## SiGe in P3m1
GW (G0W0 from PBE) results
theoretical min. direct gap: 1.310 eV

## Tl2Ga2SSe3, atomically thin sheet
HSE06 results
theoretical min. direct gap: 1.708 eV

## CdTeMoO6 in P-421m, +1.2% biaxial strain in the (001) plane
HSE06@PBE results
theoretical min. direct gap: 4.671 eV
experiment: unstrained CdTeMoO6 (tetragonal, P-421m): band gap = 3.59 eV

## potassium telluride (K2Te) in Fm-3m
GW (G0W0 from PBE) results
theoretical min. direct gap: 4.023 eV

## high quartz (silicon dioxide)
PBE0@PBE results
theoretical min. direct gap: 8.402 eV
experiment: SiO2 (P42/mnm): optical gap = 8.75 eV (single crystal, 290 K, optical absorption threshold)

## GaAlN2 in Pmn21
LDA results
theoretical min. direct gap: 2.961 eV

## Pb2Hf2N3F3 in Pmmm
r2SCAN results
remark: doubtful: the gap is so narrow that the bands may be crossed or inverted
theoretical min. direct gap: 0.026 eV

## AgBiO2 in R-3m, +1.5% biaxial strain in the (0001) plane
PBE+D3(BJ) results
theoretical min. direct gap: 2.047 eV

## diamond (carbon), at 1.5 GPa
BLYP results
theoretical min. direct gap: 5.638 eV
experiment: C (diamond, Fd-3m) at ambient pressure: smallest direct gap = 7.3 eV (298 K)

## cadmium(II) sulfide (CdS) in P63mc, on the lattice of CdSe
HSE06@PBE results
theoretical min. direct gap: 1.764 eV
experiment: unstrained CdS (greenockite, P63mc): band gap = 2.4 eV

## In2PBr in R3m
r2SCAN results
theoretical min. direct gap: 1.439 eV

## Y2CaSe4 in Fd-3m
HSE06@PBE results
theoretical min. direct gap: 3.123 eV

## Na2PdC2 in P-3m1, at 5 GPa
HSE06@PBE results
theoretical min. direct gap: 1.825 eV
experiment: Na2PdC2 (P-3m1) at ambient pressure: smallest direct gap = 2.09 eV (powder, diffuse reflectance)

## Zn2GeSiN4 in Pc, +1.2% uniaxial strain along [001]
PBEsol results
theoretical min. direct gap: 2.618 eV

## BST50 (BaSrTi2O6) in Amm2
mBJ results
theoretical min. direct gap: 3.096 eV
experiment: BaSrTi2O6 (alloy, Pm-3m): smallest direct gap = 3.96 eV (film, optical transmittance)

## Sn5Si7 in Cm
HSE06@PBE results
theoretical min. direct gap: 0.840 eV